First-principles data

According to WC, the (11-20) surface of PbSb2O6 [P-31m] (10.8 Å film) has an electron affinity (EA) of 4.84 eV. At the PET-MAD-S 1.6 (machine-learned potential) level, RuP [Pnma] shows a formation enthalpy of -0.63 eV atom⁻¹. According to DFT-PBEsol, TaWSi4(010) [Cmmm] (15.9 Å film) has an avg. NN distance r_NN of 2.575 Å, a film thickness t from the outermost nuclear positions of 14.32 Å and a shortest interatomic distance of 2.525 Å. According to PET-MAD-S 1.6 (machine-learned potential), the neutral Ge vacancy (next to 2 Ge and 2 Si) in ordered Si0.5Ge0.5 [I-4m2] (30-atom cell, Si-rich) has an energy of formation of 3.32 eV. According to DFT (LDA), beta-Si3N4 [P63/m] (remark: doubtful: it includes the strain energy of another functional's geometry) has a formation enthalpy of -1.40 eV atom⁻¹. Experiment gives Si3N4 (P63/m) a formation enthalpy of -828 kJ/mol (powder, 298.15 K, fluorine combustion calorimetry). According to DFT-PBE, Ga-site Zn in ordered In0.5Ga0.5Te [R-3m] (1 in 7) has a density of electronic states g(E) within roughly 0.4 eV on either side of the Fermi level of 0.382 states/eV per atom. According to MACE-MPA-0+D3(BJ) (machine-learned potential), ordered Mg0.5Zn0.5O [R-3m] has a volume per atom of 9.6 Å3/atom. At the DFT-PBE level, Pb substituting for Al in Nb6AlSiC4 [P-6m2] (1 in 4) shows a density of electronic states g(E) within roughly 0.4 eV on either side of the Fermi level of 0.425 states/eV per atom. According to DFT-PBE, orthorhombic MnP(001) [Pnma] (11.7 Å film) has a net spin moment of 0.85 μB per atom. According to DFT-PBEsol, Sc2In [P63/mmc] has a formation enthalpy of -0.43 eV atom⁻¹. At the DFT-PBE level, CoCuAl4 [P4/mmm] shows a calculated bandgap energy of 0.00 eV. At the RPBE level, LaPd2As2 [I4/mmm] shows a density of electronic states g(E) within roughly 0.2 eV on either side of the Fermi level of 0.306 states/eV per atom. At the DFT-r2SCAN level, O-site N in HCdOCl [P63mc] (1 in 8) shows a calculated max. energy gap near E_F of 2.183 eV and a calculated energy separation between the highest filled and lowest empty states of 0.000 eV. According to DFT (LDA), Ge7C [P-43m] has a density of electronic states g(E) within roughly 0.4 eV on either side of the Fermi level of 0.114 states/eV per atom, a Hill-averaged shear modulus G_H of 53.24 GPa, a Young's modulus (Voigt–Reuss–Hill average) of 133.2 GPa, a highest phonon frequency at q = 0 for the cell used in the calculation of 515.3 cm^-1, a ΔE_mix vs. Fd-3m C and Fd-3m Ge of 307.9 meV per atom and a Voigt-Reuss-Hill Poisson ratio ν_VRH of 0.251. At the PW91 level, Bi2Se [P-3m1] (remark: doubtful) shows a density of electronic states g(E) within roughly 0.4 eV on either side of the Fermi level of 0.438 states/eV per atom. At the DFT-PBEsol level, the (10-10) surface of NiPt [R-3m] (4.6 Å film) (remark: doubtful: it includes the strain energy of another functional's geometry) shows a surface formation energy of 2.55 J/m^2. According to DFT-r2SCAN, In2GaAsSb2(010) [Imm2] (8.6 Å film) has a surface formation energy of 0.37 J/m^2. According to DFT-r2SCAN, Hg-site Mn (next to 3 S and 1 Te) in Hg3S2Te [P3m1] (1 in 12) has a ΔE_sub of -1.39 eV. According to DFT-PBEsol, Sn-site Bi (6-fold site) in Pt2Sn3 [P63/mmc] (5.56% Bi) has a lattice parameter a of 4.380 Å, a cell length c of 12.97 Å, an average nearest-neighbor distance at the 6-coordinate dopant site of 2.939 Å and a relative change in mean atomic volume of 0.776 %. At the SevenNet-0 (machine-learned potential) level, Fe3Co2(0001) [R-3m] (12.3 Å film) shows a surface formation energy of 2.33 J/m^2. At the DFT-PBE level, the neutral Sn vacancy (site 1 of 2) in SnGeSiN4 [Pm] (28-atom cell, from the pure elements) shows an energy of formation of 6.47 eV. According to MACE-MPA-0 (machine-learned potential), the (010) surface of TiGeSi [Imm2] (8.7 Å film) (remark: doubtful) has a surface formation energy of 1.59 J/m^2. According to DFT-PBE, the (0001) surface of alpha-Al2O3 [R-3c] (8.8 Å film) has an avg. NN distance r_NN of 1.807 Å, a film thickness t from the outermost nuclear positions of 6.756 Å and a shortest interatomic distance of 1.705 Å. According to DFT-HSE06, the neutral S vacancy (next to 1 Hf and 2 Zr) in a sheet of HfZr2S6 (27-atom cell) has an electron affinity (EA) of 4.79 eV.